DFT results

formula	symmetry	system	method	remark	work function [eV]	measured
PbSnTe2	-	slab cut parallel to the (110) plane, parent-cubic {100} orientation, thickness of about 10 Å, with replacement of the outermost tin by platinum	r²SCAN+rVV10	-	4.78	-
orthorhombic CoCuGe2(100)	Pmn21	5.2 Å thin film	DFT-PBEsol	-	4.43	-
LiAl	-	slab cut parallel to the (110) plane, ca. 11 Å thick, outermost lithium exchanged for zinc	DFT-PBE	-	4.22	-
α′-Ag3In(111)	Pm-3m	9.8 Å thin film	DFT-PBE	-	4.35	-
Ba-122 (BaFe2As2)	-	(101)-oriented surface, 11.3 Å thin film	DFT-r2SCAN	doubtful	4.12	BaFe2As2 (122-type iron arsenide, I4/mmm): work function = 1.8 eV ((001) face, photoemission spectroscopy)
hexagonal close-packed Ti(10-10)	-	10.1 Å thin film	DFT-PBEsol	-	3.95	Ti (P63/mmc): work function = 4.33 eV (approximate)
TiSi	-	(100) film, about 7 Å thick	DFT-PBEsol	-	3.97	-
HfZr2N3	Immm	(010) surface, 6.8 Å film	DFT-PBEsol	-	2.25	-
monoclinic Ni2GeSi(010)	P21/m	6.8 Å thin film	DFT-r2SCAN	-	4.79	-
MnCoPtNi	-	(110) film, about 8 Å thick (on the ordered crystal's own axes)	DFT-r2SCAN	-	4.76	-
orthorhombic Pt2InAs(100)	Pmn21	5.5 Å thin film	r²SCAN+rVV10	-	4.81	-
NiO	-	slab cut parallel to the (001) plane, thickness: approx. 10 Å	DFT (LDA)	doubtful	5.04	-
monoclinic PdTaNbSe6	Cm	nanosheet, number of layers: 1	rVV10	-	5.27	-
orthorhombic WMo4(010)	Fmmm	8.9 Å thin film	DFT-PBE	-	4.82	-
orthorhombic LaSb2(110)	Cmce	6.6 Å thin film	DFT-PBEsol	-	3.77	-
hexagonal TaNbC2(11-20)	P-6m2	3.7 Å thin film	DFT-PBEsol	-	4.02	-
orthorhombic TiMoN(110)	Imma	7.4 Å thin film	DFT (LDA)	-	3.25	-
cubic Pt3Al(111)	Pm-3m	8.9 Å thin film	RPBE	-	5.00	-
trigonal Pb3S2Se(11-20)	P-3m1	6.3 Å thin film	LAK	-	4.30	-
trigonal Sn3Bi2(0001)	P-3m1	21.0 Å thin film	r²SCAN+SOC	-	3.96	-
rhombohedral FeNiSi4(11-20)	R-3m	3.8 Å thin film	DFT-PBE	doubtful	4.62	-
monoclinic HfZrSe2Te2	Pm	nanosheet, number of layers: 1	PBE+D3(BJ)	-	4.76	-
Ti2SiGe	C2/m	(010) surface, 7.3 Å film	DFT-PBE	-	3.97	-
hexagonal Co3Si(0001)	P63/mmc	5.9 Å thin film	optB88-vdW	-	5.18	-
hexagonal CuO(10-10)	P63mc	5.3 Å thin film	DFT-PBEsol	-	5.68	CuO (C2/c): work function = 5.34 eV (photoelectric threshold of semiconductor, surface possibly not fully clean)
WTiC2	R-3m	(11-20) surface, 9.1 Å film	DFT-PBEsol	-	4.30	-
rhombohedral TiNbRu4Al2(10-10)	R-3m	5.0 Å thin film	DFT-PBEsol	-	4.27	-
orthorhombic TiW(010)	Cmmm	11.3 Å thin film	r²SCAN+rVV10	-	4.86	-
CsCl-type NiAl(110)	-	4.1 Å thin film	DFT-PBEsol	-	4.85	work function = 4.8 eV (single crystal, (110) face)
PtTe2	-	phosphorus dopant on a tellurium site (P_Te) in a sheet, 7.14% P doping	PW91	-	4.60	-
GaSb	-	slab cut parallel to the (110) plane, ca. 9 Å thick, outermost antimony exchanged for nitrogen	DFT (LDA)	-	5.01	-
trigonal NiAgCu2(10-10)	P-3m1	4.6 Å thin film	DFT (LDA)	-	5.18	-